DFT results

* CsGaSe3 (P21/c): r²SCAN+rVV10 atomic volume 31.7 Å3/atom [lab value: volume = 32.34 Å³/atom (diffraction)]
* LiBaAs (P-6m2): r²SCAN+rVV10 theoretical density 4.52 g/cm3, ΔE vs. competing phases 44 meV/atom, cohesive energy Ec 3.45 eV per atom
* K2Tl3Mo2I11 (C2/m, monoclinic): r²SCAN+rVV10 theoretical density 5.00 g/cm3, ΔE vs. competing phases 73 meV/atom, cohesive energy Ec 2.76 eV per atom
* Mg2Zn3Ga (P63/mmc, hexagonal): r²SCAN theoretical density 5.29 g/cm3, ΔE vs. competing phases 24 meV/atom, cohesive energy Ec 1.92 eV per atom, DOS at the Fermi level 0.24 per eV per atom
* GdAg6In (Fm-3m, cubic): r²SCAN total magnetic moment per atom 0.00 μ_B/atom
* SrAg2SnTe4 (I-42m, tetragonal): r²SCAN+rVV10 atomic volume 32.1 Å3/atom
* NiVO(PO4) (C2/c): r²SCAN current spin polarization along the optimal direction 0.0 %, maximum altermagnetic splitting ΔE_max 0.00 eV, average altermagnetic spin splitting 0.000 eV, stabilization energy of the best altermagnetic state over the best non-altermagnetic state -11.7 meV per magnetic atom
* Sr4Fe2O6(CO3) (Fmm2, orthorhombic): r²SCAN+U atomic volume 13.5 Å3/atom
* CaRhF6 (R-3, rhombohedral): r²SCAN reaction energy for F2 evolution 2.80 eV per molecule, mass of F2 liberated in step 1 per unit mass of starting material 7.4 %
* Co2Ni2PdZn5 (P4/mmm, tetragonal): r²SCAN atomic volume 12.3 Å3/atom
* CaB2O4 (C2/c, monoclinic): r²SCAN bulk elastic modulus 85 GPa
* YNiF7 (P21, monoclinic): r²SCAN theoretical density 4.09 g/cm3, ΔE vs. competing phases -37 meV/atom, cohesive energy Ec 4.56 eV per atom